AgAlLi2 in No. 216 | PET-OMat-S (machine-learned potential) | formation energy -0.26 eV per atom
EuO9Si4 in No. 188 | PBE+U | volume 12.3 Å³ per atom
cesium hexafluorobismuthate in No. 148 | PBE+D3(BJ) | mean electronic relative permittivity 2.533 | long-wavelength refractive index (mean over directions) 1.592 | birefringence (extraordinary less ordinary index) 0.005
LaCeBr6 in P-6 | DFT (PBE) | magnetic moment 0.12 μB per atom
As4C2Nb3Ta3 in No. 164 | rSCAN | density of states within about 0.4 eV of the Fermi level 0.663 states/eV per atom
MnO6Sr2Ti in No. 123, -0.8% biaxial strain in the (001) plane | DFT (PBEsol) (remark: not the ground state) | volume 11.3 Å³ per atom
cristobalite-type BAsO4 in I-4, -1.5% biaxial strain in the (001) plane | optB86b-vdW | energy relative to the unstrained cell 1.273 meV/atom | mean in-plane stress, positive in tension -0.898 GPa
Al5Co3Cu4 in No. 35 | PET-OMat-S (machine-learned potential) | lowest optical phonon at the zone centre (negative if imaginary) -43.51 cm⁻¹
AsGeSe, 2D form, +1% biaxial strain in its plane | DFT (PBEsol) | electron affinity 3.85 eV
MoN3Zr2 in No. 164 | DFT (PBE) | density of states within about 0.2 eV of the Fermi level 0.524 states/eV per atom
Pt3Se10Sn2 in No. 164 | PET-OMat-S (machine-learned potential) (remark: doubtful: it includes the strain energy of another functional's geometry) | formation energy -0.35 eV per atom
B2 CoFe | DFT (PBE) | volume 11.5 Å³ per atom; vs experiment: volume = 11.66 Å³/atom (diffraction)
cubic LAO in No. 221, +1.12% shear strain between [001] and [110] | DFT (PBEsol) | electron effective mass 0.52 electron masses
C5Nb3Ta2 in No. 166, -1% biaxial strain in the (0001) plane | DFT (PBE) | strain normal to the (0001) plane 0.739 %
CGeSn in No. 156 | DFT (PBEsol) | density of states at the Fermi level 0.348 states/eV per atom
MnO4Ti2 spinel, +2% uniaxial strain along [001] | DFT (PBEsol) | magnetic moment 0.53 μB per atom